{"formula": "cubic potassium tantalum oxide", "xc": "r²SCAN", "remark": "without LO-TO splitting", "highest-frequency Γ mode without LO–TO splitting [1/cm]": 531, "lab value": "highest zone-centre phonon = 838 cm⁻¹ (cubic perovskite, 295 K, infrared reflectance)"}
{"formula": "Ga2SbSe4", "sg": "I4/m, No. 87", "xc": "HSE06", "density of electronic states g(E) within roughly 0.2 eV on either side of the Fermi level [states/eV per atom]": 0.630, "Hill shear modulus [GPa]": 12.09, "modulus of elasticity (Hill average) [GPa]": 29.18, "C11 [GPa]": 38.28, "C12 [GPa]": -4.95, "C13 [GPa]": 4.77}
{"formula": "NaSrAlF6", "sg": "P312, No. 149", "xc": "PET-MAD-S 1.6 (machine-learned potential)", "formation energy [eV per atom]": -3.84}
{"formula": "GeSi5", "sg": "Imm2, No. 44", "case": "+2% uniaxial strain parallel to [001]", "xc": "MACE-MPA-0 (machine-learned potential)", "strain-induced change in total energy [meV/atom]": 2.194, "uniaxial tensile stress (negative in compression) [GPa]": 1.744}
{"formula": "BaInGa3", "sg": "I-4m2", "case": "+3% biaxial strain in the (001) plane", "xc": "rev-vdW-DF2", "volume [Å³/atom]": 25.3}
{"formula": "MgZrN2", "sg": "R-3m, No. 166", "xc": "r²SCAN", "lattice parameter a [angstrom]": 3.212, "unit-cell edge length c [angstrom]": 15.37, "calculated density [g/cm³]": 5.207, "mean nearest-neighbour (NN) spacing [angstrom]": 2.238, "average bond length from Mg to its 6 closest atoms [angstrom]": 2.286}
{"formula": "SrCaPtAl", "sg": "R3m, No. 160", "xc": "HSE06", "theoretical band gap E_g [eV]": 0.00}
{"formula": "TaCoRh", "sg": "C2/m, No. 12", "case": "biaxially strained by -1% in the (001) plane", "xc": "HSE06", "theoretical band gap E_g [eV]": 0.00}
{"formula": "diamond (carbon)", "case": "under biaxial strain of +2.4% in the (110) plane, other dimensions fixed", "xc": "PET-OMAD-S (machine-learned potential)", "strain-induced change in total energy [meV/atom]": 22.66, "mean in-plane stress (negative in compression) [GPa]": 25.80}
{"formula": "ordered Cd0.5Zn0.5SiSb0.5P1.5", "sg": "P1, No. 1", "case": "at 2 GPa", "xc": "MACE-MPA-0 (machine-learned potential)", "remark": "without LO-TO splitting", "highest-frequency Γ mode without LO–TO splitting [1/cm]": 435}
{"formula": "ordered FeAl0.75Ga0.25Ge", "sg": "I4mm, No. 107", "xc": "r²SCAN", "theoretical band gap E_g [eV]": 0.00}
{"formula": "NbMn", "sg": "Pm-3m, No. 221", "xc": "vdW-DF", "bulk modulus B_0 [GPa]": 204}
{"formula": "V4WAl", "sg": "P4/mmm, No. 123", "xc": "r²SCAN", "volume [Å³/atom]": 14.0}
{"formula": "HfPtZn2", "sg": "Fm-3m", "xc": "PBEsol", "formation energy [eV per atom]": -0.49}
{"formula": "zinc-blende mercuric telluride", "case": "-1% uniaxial strain parallel to [111]", "xc": "PET-OMAD-S+D3(BJ) (machine-learned potential)", "remark": "without LO-TO splitting", "highest-frequency Γ mode without LO–TO splitting [1/cm]": 122, "lab value": "HgTe (zinc blende, F-43m): highest zone-centre phonon = 116 cm⁻¹ (film, 1.5 K, resonant Raman scattering)"}
{"formula": "AlB2P2As", "sg": "Imm2", "xc": "rSCAN", "harmonic average of the effective mass of holes over crystal directions [m_e]": 0.274}
{"formula": "RbK2TlCl4", "sg": "P2/m, No. 10", "xc": "DD-RSH-CAM", "theoretical minimum direct band gap [eV]": 6.949}
{"formula": "WMoSi2C4", "sg": "P3m1", "case": "+2% uniaxial strain along [0001], other dimensions held", "xc": "PBEsol", "remark": "without LO-TO splitting", "highest-frequency Γ mode without LO–TO splitting [1/cm]": 777}
{"formula": "Ta2VC2Si", "sg": "I4mm, No. 107", "xc": "PET-MAD-S 1.6 (machine-learned potential)", "Hill shear modulus [GPa]": 106.8, "modulus of elasticity (Hill average) [GPa]": 272.7, "C11 [GPa]": 385.5, "C12 [GPa]": 181.6, "C13 [GPa]": 82.01, "C33 [GPa]": 378.6}
{"formula": "Ba2NbO4", "sg": "I4/mmm, No. 139", "xc": "PBEsol", "density of electronic states g(E) within roughly 0.2 eV on either side of the Fermi level [states/eV per atom]": 0.388, "Hill shear modulus [GPa]": 56.41, "modulus of elasticity (Hill average) [GPa]": 147.3, "C11 [GPa]": 244.1, "C12 [GPa]": 66.28, "C13 [GPa]": 76.97}
{"formula": "SbNTe", "sg": "P21/c, No. 14", "xc": "rVV10", "volume [Å³/atom]": 34.4}
{"formula": "sodium hexachlorotitanate(IV) (Na2TiCl6)", "sg": "P-3m1, No. 164", "xc": "PBEsol", "harmonic average of the effective mass of holes over crystal directions [m_e]": 1.614}
{"formula": "VRuIrGa", "sg": "F-43m", "case": "at 4.5 GPa", "xc": "PBEsol", "volume [Å³/atom]": 13.2}
{"formula": "ordered CeCoSi1.5Ge1.5", "sg": "C2, No. 5", "xc": "SevenNet-l3i5 (machine-learned potential)", "transverse wave speed c_T in a polycrystalline solid [km/s]": 2.422, "Debye temperature from elastic wave velocities [K]": 315.2}